Calculated properties

At the PBEsol level, GaBiS2 (space group P2/c) (on the lattice of AlBiS2) shows a DOS within ~0.2 eV of EF of 0.124 states/eV per atom. According to PBEsol, AlNb2Ru3 (space group P4/mmm) has a DOS within ~0.2 eV of EF of 0.834 states/eV per atom, a G_VRH of 85.15 GPa, an E_Hill of 228.8 GPa, a C11 of 322.2 GPa, a C12 of 206.6 GPa and a C13 of 192.2 GPa. At the HSE03 level, V5Mo2 (space group I4/mmm) shows a DOS within ~0.2 eV of EF of 1.022 states/eV per atom. According to SCAN, tetragonal Mn₂CoGa (space group P4mm) (same cell size and shape as Mn₂CoAl) has a DOS within ~0.2 eV of EF of 0.557 states/eV per atom, an average vF of 3.251 10⁵ m/s, a spin polarization near the Fermi level of -14.62 % and a largest on-site spin moment of 3.259 μ_B. At the BEEF-vdW level, tetragonal BaTeSe₂ (space group P4mm) (ε_biax = -2% in the (001) plane) (remark: doubtful: the k-points may have missed a band edge, or a crossing of bands) shows a DOS within ~0.2 eV of EF of 0.015 states/eV per atom. At the r2SCAN+SOC level, trigonal dizirconium carbide (space group P-3m1) (same cell size and shape as Ta₂C) shows a DOS within ~0.2 eV of EF of 0.656 states/eV per atom and an average vF of 3.475 10⁵ m/s. At the LDA level, full-Heusler Co₂FeAl (ε = -3.6% along [001], all other strain components zero) shows a DOS within ~0.2 eV of EF of 0.618 states/eV per atom, an average vF of 3.166 10⁵ m/s, a spin polarization near the Fermi level of -30.39 %, a largest on-site spin moment of 2.489 μ_B, an E(ε) − E(0) of 15.06 meV atom⁻¹ and a uniaxial tensile stress (negative in compression) of -12.49 GPa. When CoFe0.5Al0.5 (Pm-3m) is measured, the ordered moment is 2.68 μB (film, 10 nm, for Fe, 300 K, XMCD sum rules). According to PBEsol, cubic TiCu₂Al (space group Fm-3m) (-3% axial strain in the [110] direction) has a DOS within ~0.2 eV of EF of 0.414 states/eV per atom, an average vF of 4.927 10⁵ m/s, an E(ε) − E(0) of 5.505 meV atom⁻¹ and a uniaxial tensile stress (negative in compression) of -4.814 GPa. According to r2SCAN, tetragonal ZrNbSn (space group I4/mmm) (ε_biax = +2% in the (110) plane) has a DOS within ~0.2 eV of EF of 0.544 states/eV per atom, an E(ε) − E(0) of 16.26 meV atom⁻¹ and a mean in-plane stress σ∥ (positive = tensile) of 5.865 GPa. At the PBEsol level, orthorhombic PtSn₂ (space group Pnnm) shows a DOS within ~0.2 eV of EF of 0.468 states/eV per atom. According to PBEsol, cubic perovskite BaNbO₃ (at 15 gigapascals) has a DOS within ~0.2 eV of EF of 0.220 states/eV per atom, a G_VRH of 114.8 GPa, an E_Hill of 299.1 GPa, a C11 of 476.4 GPa, a C12 of 141.5 GPa and a C44 of 88.73 GPa. According to BEEF-vdW, tetragonal V₂Ru₃Zn (space group P4/mmm) (-0.8% axial strain in the [001] direction) has a DOS within ~0.2 eV of EF of 0.729 states/eV per atom.